Calculated properties

alpha-Bi$_2$Se$_3$ was studied in PET-OMat-S+D3(BJ) (machine-learned potential), where its volume equals 28.3 Å³/atom. In the lab, it shows a volume of 28.38 Å³/atom (diffraction).

Within DFT-HSE06, a neutral Pb self-interstitial (Pb$_\text{i}$) in Pb$_2$HfTiO$_6$ (Pmm2) (30-atom cell) is found to have a theoretical widest gap near the Fermi level of 1.398 eV and a theoretical gap between filled and empty levels of 0.480 eV.

A (10$\bar{1}$0) slab of wurtzite AlP (P6$_3$mc) (13.4 Å film) was studied in DFT-r2SCAN, where its mean distance to the nearest neighbour equals 2.328 Å, its distance between the film's outermost nuclei equals 11.50 Å and its shortest distance between two atoms equals 2.241 Å.

Within r2SCAN+D3(BJ), a sheet of BiSbSeTe2 (R3m) (3 layers) (remark: doubtful) is found to have an electron affinity of 4.16 eV.

Within PBE+D3(BJ), a sheet of ZrPtS2Se2 (Pm) (1 layer) is found to have a cleavage energy of 0.50 J/m2.

The (001) surface of CaZnF4 (I41/a) (5.6 Å film) was studied in DFT (LDA), where its electron affinity equals 3.71 eV.

Within HSEsol, Pb$_4$TeS$_3$ (Pm$\bar{3}$m) is found to have a theoretical band gap of 0.50 eV.

A neutral Si vacancy (V$_\text{Si}$) (site 4 of 5) in Ge$_7$Si$_5$ (Cm) (36-atom cell, Si-rich) was studied in DFT-PBEsol, where its formation energy equals 2.55 eV.

Mg$_3$CdO$_4$ (Pm) was studied in HSE06@PBE, where its theoretical band gap equals 3.25 eV.

An atomically thin sheet of SnZnSe$_2$ (R3m) (1 layer) was studied in revPBE+D3(BJ) (remark: doubtful), where its ionization potential equals 5.15 eV.

Ac$_4$O$_4$Br$_3$Cl (I4mm) was studied in DFT-PBEsol, where its mean electronic relative permittivity equals 4.457, its long-wavelength refractive index (mean over directions) equals 2.111 and its birefringence (extraordinary less ordinary index) equals -0.030.

YRe$_2$SiC (Cmcm) was studied in DFT-PBEsol, where its density of states within about 0.4 eV of the Fermi level equals 0.483 states/eV per atom.